First-principles data

| Crystal | Symmetry | System | expt. | Functional | Remark | Result |
|---|---|---|---|---|---|---|
| NbLiO$_2$ | P6$_3$/mmc | +2% (10$\bar{1}$0) biaxial strain | - | DFT (LDA) | without LO-TO splitting | top zone-centre optical mode 704 cm^-1 |
| TiZr$_2$O | C2/c | - | - | DFT-r2SCAN | - | E$_f$ -1.5 eV/atom |
| SnSr$_2$O$_4$ | P2$_1$/m | - | SnSr2O4 (Cmce): optical gap = 4.6 eV (roughly, at an unstated temperature, by optical absorption) | DD-r²SCANH | - | computed minimum direct energy gap 5.730 eV |
| CSe$_2$ | Cmce | under 6 GPa pressure | - | HISS | - | computed minimum direct energy gap 1.951 eV |
| GaSeH | P1 | - | - | rVV10 | - | frequency of the lowest Γ-point optical mode (negative values denote imaginary frequencies) 53.89 cm^-1 |
| PdZnSc$_2$ | Fm$\bar{3}$m | - | - | DFT-PBEsol | - | mean density of states in a window of roughly ±0.2 eV centred on E$_F$ 0.639 states/eV per atom; average band velocity magnitude at E$_F$ 4.560 10⁵ m/s; directionally averaged bare plasma frequency 4.630 eV; directionally averaged resistivity–mean free path product 11.63 10⁻¹⁶ Ω m² |
| RaMgAsH | P3m1 | - | - | DFT-r2SCAN | without LO-TO splitting | top zone-centre optical mode 1037 cm^-1 |
| Hg$_4$BeSTe$_4$ | Imm2 | - | - | DFT-r2SCAN | - | crystallographic density D$_x$ 7.360 g cm⁻³; average nearest-neighbor distance ⟨d$_{NN}$⟩ 2.673 Å; a 4.352 Å; b-axis lattice constant 4.409 Å; unit cell dimension c 31.84 Å; average distance from the Be site to its 4 nearest neighbors 2.436 Å |
| NiIr$_2$La$_2$ | Immm | - | - | DFT-r2SCAN | - | room-temperature resistivity 39 uOhm cm |
| RhNiF$_6$ | R$\bar{3}$ | +2.4% (0001) biaxial strain | - | PET-OMat-S (machine-learned potential) | - | frequency of the lowest Γ-point optical mode (negative values denote imaginary frequencies) 117.4 cm^-1 |
| CoYF$_6$ | R$\bar{3}$ | - | - | MACE-MPA-0 (machine-learned potential) | without LO-TO splitting | top zone-centre optical mode 517 cm^-1 |
| VK$_2$Br$_3$F | Immm | at the lattice parameters of K$_2$VCl$_3$F | - | DFT (LDA) | - | mean density of states in a window of roughly ±0.2 eV centred on E$_F$ 0.277 states/eV per atom; spin polarisation in the vicinity of the Fermi level 100 %; largest local spin magnetic moment μ$_{spin}$ 2.969 Bohr magnetons |